monoclinic AlCu2GaS2Se2 (C2) by Boltzmann equation in r2SCAN → r2SCAN BTE coherent share of κ_lat at room temperature 1.59 %, κ_ph anisotropy ratio (max/min, 300 K, r2SCAN-BTE) 1.17, κ_lat along the lowest-conductivity axis (T = 300 K, BTE, r²SCAN) 5.94 W/mK, r2SCAN BTE mode-averaged phonon linewidth normalized by frequency at room temperature 2.56 %, mean κ_lat at room temperature obtained by solving the phonon Boltzmann equation with r2SCAN force constants 6.37 W/mK
InSiS3 (P-31m) by Boltzmann equation in r2SCAN+rVV10 → r2SCAN BTE coherent share of κ_lat at room temperature 2.67 %, κ_lat anisotropy (most conductive over least conductive direction) at room temperature in r2SCAN with a dispersion correction 3.24, κ_lat along the lowest-conductivity axis (T = 300 K, BTE, r²SCAN) 2.13 W/mK, r2SCAN+vdW average phonon linewidth-to-frequency ratio at room temperature 1.9 %, mean κ_lat at room temperature obtained by solving the phonon Boltzmann equation with r2SCAN force constants 5.30 W/mK
trigonal MoSeS (molybdenum sulfide selenide) (P-3m1) by Boltzmann equation in r2SCAN+rVV10 → r2SCAN BTE coherent share of κ_lat at room temperature 0.07 %, κ_ph anisotropy ratio (max/min, 300 K, r2SCAN-BTE) 38.64, κ_lat along the lowest-conductivity axis (T = 300 K, BTE, r²SCAN) 1.69 W/mK, r2SCAN BTE mode-averaged phonon linewidth normalized by frequency at room temperature 0.26 %, mean κ_lat at room temperature obtained by solving the phonon Boltzmann equation with r2SCAN force constants 44.14 W/mK
Sr2CaLa2Ti3O12 (P1) by Boltzmann equation in r2SCAN → r2SCAN BTE coherent share of κ_lat at room temperature 48.72 %, κ_ph anisotropy ratio (max/min, 300 K, r2SCAN-BTE) 1.12, κ_lat along the lowest-conductivity axis (T = 300 K, BTE, r²SCAN) 1.35 W/mK, r2SCAN BTE mode-averaged phonon linewidth normalized by frequency at room temperature 5.13 %, average κ_L (r2SCAN, 300 K) 1.44 W/mK
monoclinic AgCdGaTe3 (Cm) by Boltzmann equation in r2SCAN+rVV10 → r2SCAN BTE coherent share of κ_lat at room temperature 4.00 %, κ_lat anisotropy (most conductive over least conductive direction) at room temperature in r2SCAN with a dispersion correction 1.32, κ_lat along the lowest-conductivity axis (T = 300 K, r2SCAN+rVV10) 1.42 W/mK, r2SCAN+vdW average phonon linewidth-to-frequency ratio at room temperature 3.4 %, mean κ_lat at room temperature obtained by solving the phonon Boltzmann equation with r2SCAN force constants 1.60 W/mK
monoclinic Cu2HgS3SnTe (Cm) by Boltzmann equation in r2SCAN → r2SCAN BTE coherent share of κ_lat at room temperature 5.55 %, mean relative phonon linewidth at room temperature (r2SCAN) 3.8 %
orthorhombic N4WZn3 (Pmn2_1) by Boltzmann equation in r2SCAN → r2SCAN BTE coherent share of κ_lat at room temperature 0.48 %, κ_ph anisotropy ratio (max/min, 300 K, r2SCAN-BTE) 1.24, κ_lat along the lowest-conductivity axis (T = 300 K, BTE, r²SCAN) 33.02 W/mK, r2SCAN BTE mode-averaged phonon linewidth normalized by frequency at room temperature 0.57 %, average κ_L (r2SCAN, 300 K) 37.0 W/mK
orthorhombic IrSSb (Pca2_1) by Boltzmann equation in r2SCAN → r2SCAN BTE coherent share of κ_lat at room temperature 0.18 %, κ_ph anisotropy ratio (max/min, 300 K, r2SCAN-BTE) 1.16, κ_lat along the lowest-conductivity axis (T = 300 K, BTE, r²SCAN) 19.39 W/mK, r2SCAN BTE mode-averaged phonon linewidth normalized by frequency at room temperature 0.24 %, average κ_L (r2SCAN, 300 K) 21.14 W/mK
tetragonal AlBCu2S4 (I-4) by Boltzmann equation in r2SCAN → r2SCAN BTE coherent share of κ_lat at room temperature 2.05 %, κ_ph anisotropy ratio (max/min, 300 K, r2SCAN-BTE) 1.21, κ_lat along the lowest-conductivity axis (T = 300 K, BTE, r²SCAN) 6.60 W/mK, r2SCAN BTE mode-averaged phonon linewidth normalized by frequency at room temperature 2.02 %, average κ_L (r2SCAN, 300 K) 7.07 W/mK
K2CN2 (C2/m) by Boltzmann equation in r2SCAN → r2SCAN BTE coherent share of κ_lat at room temperature 12.35 %, κ_ph anisotropy ratio (max/min, 300 K, r2SCAN-BTE) 1.39, κ_lat along the lowest-conductivity axis (T = 300 K, BTE, r²SCAN) 2.22 W/mK, r2SCAN BTE mode-averaged phonon linewidth normalized by frequency at room temperature 7.51 %, mean κ_lat at room temperature obtained by solving the phonon Boltzmann equation with r2SCAN force constants 2.53 W/mK, average lattice thermal conductivity at room temperature for a grain size of 20 nm (r2SCAN) 1.83 W/mK
rhombohedral AlCdSbSe (R3m) by Boltzmann equation in r2SCAN → r2SCAN BTE coherent share of κ_lat at room temperature 1.00 %, κ_ph anisotropy ratio (max/min, 300 K, r2SCAN-BTE) 1.21, minimum over directions of the r2SCAN lattice thermal conductivity (LTC) at room temperature 7.60 W/mK, r2SCAN BTE mode-averaged phonon linewidth normalized by frequency at room temperature 1.00 %, mean κ_lat at room temperature obtained by solving the phonon Boltzmann equation with r2SCAN force constants 8.70 W/mK
monoclinic ZrO2 (P21/c) by Boltzmann equation in r2SCAN → r2SCAN BTE coherent share of κ_lat at room temperature 4.36 %, κ_ph anisotropy ratio (max/min, 300 K, r2SCAN-BTE) 1.34, κ_lat along the lowest-conductivity axis (T = 300 K, BTE, r²SCAN) 8.69 W/mK, r2SCAN BTE mode-averaged phonon linewidth normalized by frequency at room temperature 1.59 %, mean κ_lat at room temperature obtained by solving the phonon Boltzmann equation with r2SCAN force constants 10.26 W/mK [observed: thermal conductivity = 7.1 W/(m K) (monoclinic, ceramic, 298 K, undoped)]
orthorhombic ordered Cd0.75Zn0.25O (Pmn2_1) by Boltzmann equation in r2SCAN → r2SCAN BTE coherent share of κ_lat at room temperature 3.41 %, κ_ph anisotropy ratio (max/min, 300 K, r2SCAN-BTE) 1.44, κ_lat along the lowest-conductivity axis (T = 300 K, BTE, r²SCAN) 5.62 W/mK, r2SCAN BTE mode-averaged phonon linewidth normalized by frequency at room temperature 1.29 %, mean κ_lat at room temperature obtained by solving the phonon Boltzmann equation with r2SCAN force constants 6.72 W/mK, average lattice thermal conductivity at room temperature for a grain size of 50 nm (r2SCAN) 4 W/mK
trigonal Bi4CaMg5 (P-3m1) by Boltzmann equation in r2SCAN+rVV10 → r2SCAN BTE coherent share of κ_lat at room temperature 8.34 %, κ_lat anisotropy (most conductive over least conductive direction) at room temperature in r2SCAN with a dispersion correction 1.13, r2SCAN+vdW average phonon linewidth-to-frequency ratio at room temperature 4.6 %
AlTaO4 (C2/m) by Boltzmann equation in r2SCAN → r2SCAN BTE coherent share of κ_lat at room temperature 1.72 %, κ_ph anisotropy ratio (max/min, 300 K, r2SCAN-BTE) 1.53, κ_lat along the lowest-conductivity axis (T = 300 K, BTE, r²SCAN) 14.99 W/mK, r2SCAN BTE mode-averaged phonon linewidth normalized by frequency at room temperature 1.34 %, average κ_L (r2SCAN, 300 K) 17.8 W/mK [observed: thermal conductivity = 3.9 W/(m K) (polycrystal, 94.5% dense, 298 K, laser flash with DSC heat capacity)]
hexagonal MoN2 (molybdenum dinitride) (P-6m2) by Boltzmann equation in r2SCAN → r2SCAN BTE coherent share of κ_lat at room temperature 0.01 %, κ_ph anisotropy ratio (max/min, 300 K, r2SCAN-BTE) 1.27, κ_lat along the lowest-conductivity axis (T = 300 K, BTE, r²SCAN) 143.19 W/mK, r2SCAN BTE mode-averaged phonon linewidth normalized by frequency at room temperature 0.20 %, average κ_L (r2SCAN, 300 K) 155.85 W/mK